First-principles data

formula	space group	theory	remark	result	measured
Cs1 F6 Hf1 Tl1	P-3m1	r2SCAN meta-GGA	-	volume 18 Å³ per atom	-
Li2HgSc2Te5	R3m	r2SCAN+rVV10	without LO-TO splitting	highest zone-center phonon frequency 319 cm⁻¹	-
Fe2Ge2O7	C2/m	r2SCAN meta-GGA	-	theoretical least direct gap 1.87 eV	-
As2 Ca2 Mg1 Mn2 O2	R-3m	r2SCAN meta-GGA	-	largest atomic moment 3.62 μB; magnetisation 0.00 T; size of the spin polarisation at Fermi level 0.0 %; lead of parallel spins over the best other order -237 meV per magnetic atom	-
Ag2 Au1 F6 Ga1	P2_1/c	r2SCAN+rVV10	-	net magnetic moment 0.0 μB per atom	-
Fe2 Pb1 Se4	I4/m	r2SCAN+rVV10	-	formation energy -0.4 eV per atom	-
Ge1 O4 Si1	C2	HSE06 hybrid DFT	-	theoretical least direct gap 6.23 eV; density 2.49 g/cm³; energy above competing phases 43 meV/atom	-
Mn2 Rh1	Pnma	r2SCAN meta-GGA	-	density 8.41 g/cm³; energy above competing phases -27 meV/atom; cohesive energy 4.35 eV/atom; states at Fermi level 0.39 per eV per atom	-
Ac2NiHfO6	P21/c	r2SCAN meta-GGA	-	largest atomic moment 1.66 μB; magnetisation 0.00 T; lead of parallel spins over the best other order -2 meV per magnetic atom	-
Na2 P1 Pt1	P6_3/mmc	r2SCAN meta-GGA	-	density 6.03 g/cm³; cohesive energy 3.33 eV/atom; states at Fermi level 0.35 per eV per atom	-
TlInP2Se6	R-3	r2SCAN+rVV10	-	volume 28 Å³ per atom	TlInP2Se6 (P-1): volume 26.06 Å³/atom (175 K, diffraction)
CoFe2CrO6	R3	r2SCAN+U	-	formation energy -1.7 eV per atom	-
LaMg2Ni9	R-3m	r2SCAN meta-GGA	-	formation energy -0.2 eV per atom	-
double perovskite Ca2CrSbO6	-	r2SCAN+U+rVV10	-	formation energy -2.7 eV per atom	-
Br6 La1 Rb3	R-3c	r2SCAN+rVV10	-	net magnetic moment 0.0 μB per atom	-
As2 Cu4 K1	R-3m	r2SCAN meta-GGA	-	formation energy -0.2 eV per atom	-
Ag1 Br5 Na4	R-3m	optB86b-vdW	-	formation energy -1.4 eV per atom	-
Nb1 P1 Si1	P4/nmm	DFT (PBE)	-	bulk modulus 168 GPa	-
BaCoSiO4	P63	r2SCAN+U	-	density 4.53 g/cm³; energy above competing phases 8 meV/atom	-
K2Cu3ScO6	R-3m	r2SCAN meta-GGA	-	largest atomic moment 0.56 μB; magnetisation 0.00 T; lead of parallel spins over the best other order -1 meV per magnetic atom	-
Cs2HgF4	I4/mmm	r2SCAN meta-GGA	-	density 5.76 g/cm³; energy above competing phases -8 meV/atom; cohesive energy 3.17 eV/atom	-
Sr3BN3	P4/mmm	r2SCAN meta-GGA	-	theoretical least direct gap 0.89 eV	-
NbSiBr7Cl	C2/m	r2SCAN+D4	-	theoretical band gap 1.2 eV	-
Ag1 Bi3 S5	C2/m	r2SCAN+D4	-	formation energy -0.4 eV per atom	formation enthalpy -323.4 kJ/mol (298 K, EMF)
NbTe2 (niobium(IV) telluride)	P-3m1	r2SCAN+D4	-	volume 28 Å³ per atom	NbTe2 (C2/m): volume 26.20 Å³/atom (diffraction)
rhombohedral Ba2BiTaO6	-	an optimally tuned hybrid with spin-orbit coupling	-	theoretical band gap 3.4 eV	Ba2BiTaO6 (R-3): band gap 3.2 eV (film, 40 nm, optical absorption)
Cr1 I1 Y1	P-3m1	r2SCAN+rVV10	-	formation energy -0.7 eV per atom	-
Cl6 Cs2 Fe2 O1	P-1	r2SCAN+U+rVV10	-	volume 31 Å³ per atom	-
Ba1 S4 Sn3	Pm	HSE06 hybrid DFT	-	theoretical band gap 1.6 eV	-
Ga3 Hf5 Ni8	Pm-3m	DFT (PBE)	-	net magnetic moment 0.0 μB per atom	-
MnHg8O	C2/m	r2SCAN meta-GGA	-	net magnetic moment 0.0 μB per atom	-
Tl3CuMn2S4	Cm	r2SCAN meta-GGA	-	formation energy -0.6 eV per atom	-